{"formula": "Ti2C", "sg": "P-3m1", "xc": "r²SCAN+SOC", "V/N [Å³/atom]": 13.3}
{"formula": "K2NaInI4", "sg": "P2/m", "case": "+0.75% uniaxial strain along [010]", "xc": "r²SCAN+rVV10", "V/N [Å³/atom]": 40.3}
{"formula": "NaSbW2O8", "sg": "I-4", "xc": "MS-B86bl", "V/N [Å³/atom]": 13.3}
{"formula": "CdZn3Se2Te2", "sg": "R3m", "case": "+0.75% uniaxial strain along [11-20]", "xc": "r²SCAN+D3(BJ)", "V/N [Å³/atom]": 26.7}
{"formula": "BaAgAl2Si", "sg": "Imm2", "xc": "PET-MAD-S 1.6 (machine-learned potential)", "V/N [Å³/atom]": 22.3}
{"formula": "PtO", "sg": "P42/mmc", "xc": "PET-OMAD-S (machine-learned potential)", "V/N [Å³/atom]": 12.7, "experiment": "volume 12.34 Å³/atom (diffraction)"}
{"formula": "double perovskite Cs2AgInF6", "sg": "Fm-3m", "xc": "HSE06", "V/N [Å³/atom]": 19.2}
{"formula": "Ni4GaGe3", "sg": "Im-3m", "xc": "r2SCAN", "V/N [Å³/atom]": 12.4}
{"formula": "BaNiRhGe2", "sg": "I-4m2", "xc": "r2SCAN", "V/N [Å³/atom]": 20.9}
{"formula": "ScIn3Te6", "sg": "R3", "xc": "PBEsol", "V/N [Å³/atom]": 31.4}
{"formula": "Ir3Ni2", "sg": "C2/m", "xc": "PET-OMat-S (machine-learned potential)", "V/N [Å³/atom]": 13.1}
{"formula": "HfAlC2", "sg": "P4/mmm", "xc": "revTPSS", "V/N [Å³/atom]": 11.4}
{"formula": "Pd3Cu2Ge", "sg": "Cmmm", "case": "-1% uniaxial strain along [010]", "xc": "r2SCAN", "V/N [Å³/atom]": 13.7}
{"formula": "ordered Ge0.75Si0.25", "sg": "P-4m2", "case": "at 8 GPa", "xc": "PET-MAD-S 1.6+D3(BJ) (machine-learned potential)", "V/N [Å³/atom]": 20.0}
{"formula": "InAl5As3P3", "sg": "P3m1", "case": "-1% biaxial strain in the (0001) plane", "xc": "r2SCAN", "V/N [Å³/atom]": 22.2}
{"formula": "CsAgC2", "sg": "P42/mmc", "xc": "AM05", "V/N [Å³/atom]": 30.9}